At the DFT (PBEsol) level, manganese aluminium boride MAB phase (Cmmm, #65) shows an E_f of -0.53 eV per atom.

According to DFT (PBEsol), α-cristobalite SiO2 (P41212) has an E_f of -2.88 eV per atom. Measurements on it find a formation enthalpy of -908.3 kJ/mol (298 K).

At the PET-MAD-S 1.6 (machine-learned potential) level, epsilon-indium sulphide shows an E_f of -0.77 eV per atom. In experiments on In2S3 (I41/amd), the formation enthalpy is -355.8 kJ/mol (298 K).

According to DFT (PBEsol), ordered Sn0.25Si0.5Ge0.25 (Fmm2, #42) has an E_f of 0.17 eV per atom.

According to DFT (r2SCAN), Sr4PdPb (Pmn21) (remark: doubtful: it includes the strain energy of another functional's geometry) has an E_f of -0.52 eV per atom.

At the DFT-LDA level, magnesium metagermanate (C2/m, #12) (remark: doubtful: it includes the strain energy of another functional's geometry) shows an E_f of -2.35 eV per atom. Measurements on MgGeO3 (phase not stated) find a formation enthalpy of -1208.3 kJ/mol (298 K).

According to PET-OMAD-S (machine-learned potential), indium monoiodide (Cmcm, #63) has an E_f of -0.55 eV per atom. Experimentally, InI (Cmcm) has a formation enthalpy of -116.3 kJ/mol, or -0.6027 eV/atom (298 K).

According to DFT-LDA, ordered Sn0.25Si0.75 (P3m1, #156) has an E_f of 0.14 eV per atom.

At the DFT (PBE) level, InGaAl2N4 (P3m1, #156) shows an E_f of -0.70 eV per atom.

At the MACE-MPA-0 (machine-learned potential) level, CoNiAl (P3m1, #156) shows an E_f of -0.16 eV per atom.

According to DFT (PBE), ordered Al0.75Ga0.25As (P-43m, #215) has an E_f of -0.45 eV per atom.

At the PBE+D3(BJ) level, La2GaAlO6 (R-3) (remark: doubtful: it includes the strain energy of another functional's geometry) shows an E_f of -3.02 eV per atom.